First-principles data

PBEsol gives VPtSe3Te (C2/m) a magnetic moment of 0.22 μB/atom.

GLLB-SC gives Bi2Te3 (P-3m1) (+2% biaxial strain in the (0001) plane) a hole effective mass (harmonic mean over directions) of 0.465 m_0. Experimentally, unstrained Bi2Te3 (R-3m) has a hole mass of 0.21 m_e (300 K).

PBEsol predicts that 3C-carborundum has a mean atomic volume of 10.3 Å³ per atom. Experiment gives it a volume of 10.35 Å³/atom (diffraction).

rev-vdW-DF2 gives Ta₄AlPb (No. 97) a density of states within about 0.2 eV of the Fermi energy of 0.780 states/eV per atom.

r2SCAN predicts that MnRu₂Al₃ (No. 123) (remark: doubtful) has a formation enthalpy of -0.64 eV per atom.

WC predicts that PtAuPb₂ (No. 166) (remark: doubtful: it includes the strain energy of another functional's geometry) has an E − E(P3̄m1) of 128.6 meV atom⁻¹.

PET-OMat-S (machine-learned potential) predicts that Zr3NbAl2C2 (P3m1) has a Hill shear modulus of 89.67 GPa, a Young's modulus E in the Hill approximation of 218.4 GPa, a stiffness matrix element C11 of 250.0 GPa, a stiffness matrix element C12 of 73.20 GPa, a stiffness matrix element C13 of 68.35 GPa and a stiffness matrix element C33 of 242.2 GPa.

HSE06 gives SrScAg2Ga2 (P-3m1) (+1.5% uniaxial strain along [0001]) a density of states within about 0.2 eV of the Fermi energy of 0.370 states/eV per atom, an E_strained − E_unstrained of 1.466 meV atom⁻¹ and a stress along the uniaxial loading direction (positive for tension) of 1.360 GPa.

HSE06 gives ZnNbVO₆ (No. 8) a calculated energy band gap of 3.99 eV.

r²SCAN+D3(BJ) gives C12H4N2Te2 (P-1) a formation enthalpy of 0.33 eV per atom.

PBEsol predicts that pyrochlore Lu2Zr2O7 (Fd-3m) has a mean atomic volume of 12.6 Å³ per atom.

PBEsol+D3(BJ) gives ZnCu₂SiTe₃S (No. 7) a mean atomic volume of 22.8 Å³ per atom.